Simulation summary

ZnIn2SnAs4 [I-42m] by DFT-r2SCAN => calculated direct band gap 0.196 eV
orthorhombic ordered CdSe0.5Te0.5 [Pmn21, orthorhombic] by HSE06@PBE => calculated direct band gap 1.095 eV
monoclinic Sn4HfS8Se2 [C2/m, monoclinic] by r²SCAN+D3(BJ) => calculated direct band gap 1.376 eV
orthorhombic TaLaN2O [Fmmm, orthorhombic], -1.5% biaxial strain parallel to (001) by PBE0 => calculated direct band gap 2.357 eV [experimental value: unstrained TaLaN2O (alloy, Imma): band gap 2.0 eV (optical measurement)]
Föppl-structure lithium peroxide, P63/mmc symmetry prior to optimization by TM => calculated direct band gap 2.294 eV [experimental value: optical gap 3.0 eV (powder, 295 K, UV/Vis diffuse reflectance)]
triclinic C10H6Te2 [P-1, triclinic] by M05-2X => calculated direct band gap 5.209 eV
monoclinic C5H13O3P [P21/c, monoclinic] by r²SCAN+D3(BJ) => calculated direct band gap 5.447 eV
CsBrCl2 [P63/mmc], +3% biaxial strain in the (0001) plane, other dimensions held by TASK => calculated direct band gap 3.457 eV
orthorhombic BiSn2SbSe5 [Cmc21, orthorhombic] by DFT-r2SCAN => calculated direct band gap 0.401 eV
K2LiAg3V2O8 [P-4], -1% biaxial strain in the (001) plane by GW (G0W0@r²SCAN) => calculated direct band gap 3.428 eV
tetragonal Ga2Se2Te [I41md, tetragonal], -0.75% biaxial strain parallel to (001) by r²SCANh => calculated direct band gap 2.694 eV
orthorhombic ordered Mg0.5Zn0.5Se [Pmc21, orthorhombic] by DFT-HSE06 => calculated direct band gap 2.945 eV, orientationally averaged effective hole mass (harmonic average) 0.441 m_e